First-principles data

Au2CuSn3 [P63/mcm]
functional: DFT (PBE)
lowest zone-center optical phonon frequency (negative if imaginary): 39.29 cm-1

BiLiO3 [R-3, no. 148]
functional: r2SCAN meta-GGA
lowest zone-center optical phonon frequency (negative if imaginary): 90.77 cm-1

MgSiN2 [R3m, no. 160], (0001) biaxial strain, ε∥ = +3%, ε⊥ = 0
functional: DFT (PBE)
conduction-band effective mass: 0.23 mₑ

Ni3Mn [Pm-3m, no. 221], under biaxial strain of -0.8% in the (110) plane
functional: DFT-LDA
theoretical density: 9.384 g/cm^3
avg. NN distance rNN: 2.424 Å
distance from nickel to the closest atom in its first coordination shell: 2.424 Å
distance from nickel to the furthest atom in its first coordination sphere: 2.459 Å
strain component in the direction normal to (110): 0.612 %

BiSbI6, sheet, +2% uniaxial strain along a shortest lattice vector, other dimensions held
functional: DFT-LDA
elastic strain energy: 1.173 meV atom⁻¹
uniaxial stress (tension positive): 0.307 N/m

SrFe3Ge4O12 [C2]
functional: r2SCAN meta-GGA
magnetic moment per atom: 0.20 Bohr magnetons per atom

Ir2RhNiAl4 [P4mm]
functional: DFT (PBE)
formation energy from the elements: -0.90 eV per atom

CdSnSb2 [I-42d]
functional: DFT-LDA
remark: doubtful
Voigt–Reuss–Hill shear modulus: 20.49 GPa
aggregate Young's modulus Y (VRH): 53.58 GPa
elastic stiffness coefficient c11: 65.27 GPa
elastic stiffness coefficient c12: 37.37 GPa
elastic stiffness coefficient c13: 36.93 GPa
elastic stiffness coefficient c33: 64.15 GPa

KBiCrO3 [Imm2]
functional: DFT (PBEsol)
V/N: 14.7 A^3/atom

VO2 [Fm-3m], at 6 GPa
functional: DFT (PBEsol)
unit-cell parameter a: 4.666 Å
theoretical density: 5.425 g/cm^3
avg. NN distance rNN: 2.020 Å
measured: VO2 (P21/c) at ambient pressure: density 4.65 g/cm³ (specific gravity)

GeBi4Te7 [P-3m1, no. 164], under biaxial strain of -1% in the (0001) plane
functional: GFN1-xTB (tight binding)
V/N: 28.7 A^3/atom

SrAl2SnO6 [R32]
functional: DFT (PBE)
V/N: 10.8 A^3/atom

hexagonal WSi2
functional: DFT (PBE)
V/N: 13.6 A^3/atom
measured: WSi2 (I4/mmm): volume 13.48 Å³/atom (diffraction)

HgZn2Sn3P6 [P-4m2], +1% biaxial strain in the (110) plane
functional: PW91
elastic strain energy: 1.249 meV atom⁻¹
average of the two in-plane principal stresses (tension taken as positive): 0.825 GPa

ordered Hf0.5Zr0.5Se2 [P4/nbm, no. 125]
functional: DFT (PBE)
theoretical density: 6.731 g/cm^3
avg. NN distance rNN: 2.654 Å
unit-cell parameter a: 6.663 Å
cell length c: 6.508 Å
Se-site bond length averaged over the 2 nearest neighbours: 2.731 Å

AlTh [Cmcm, no. 63], +3.6% axial strain in the [100] direction
functional: DFT (PBEsol)
remark: without LO-TO splitting
highest Γ-point phonon frequency: 346 cm-1

MoSeTe [Pm, no. 6], +1.5% axial strain in the [001] direction
functional: rev-vdW-DF2
elastic strain energy: 0.534 meV atom⁻¹
stress along the uniaxial loading direction (positive for tension): 0.607 GPa

ordered LiTa0.5Nb0.5O3 [R-3, no. 148]
functional: vdW-DF
lowest zone-center optical phonon frequency (negative if imaginary): -139.2 cm-1

Ru2GeSi [P21], +1.6% uniaxial strain along [010], other dimensions held
functional: DFT-LDA
remark: doubtful: the gap is so narrow that the bands may be crossed or inverted
theoretical band-gap energy: 0.07 eV
measured: unstrained RuSi0.5Ge0.5 (alloy, P213): band gap 0.2 eV (electrical transport)

ZrGe2Si3N8 [Pm, no. 6]
functional: DFT (PBEsol)
V/N: 12.0 A^3/atom

tetragonal NbKO3
functional: r2SCAN+D3(BJ)
theoretical smallest valence-to-conduction band gap at the same k-point: 2.906 eV

TiGe2 [Immm, no. 71], cell parameters taken from TiSi2
functional: RPBE
N(EF): 0.479 states/eV per atom
⟨vF⟩: 6.339 10⁵ m/s

Ti2Pd3 [Cmcm]
functional: SevenNet-l3i5 (machine-learned potential)
V/N: 15.8 A^3/atom
measured: volume 15.33 Å³/atom (diffraction)

ordered In0.75Ga0.25N [P-43m, no. 215]
functional: DFT (PBE)
remark: doubtful
Voigt–Reuss–Hill shear modulus: 57.72 GPa
aggregate Young's modulus Y (VRH): 151.0 GPa
elastic stiffness coefficient c11: 174.7 GPa
elastic stiffness coefficient c12: 109.5 GPa
elastic stiffness coefficient c44: 84.58 GPa
Poisson's ratio νH in the Hill approximation: 0.308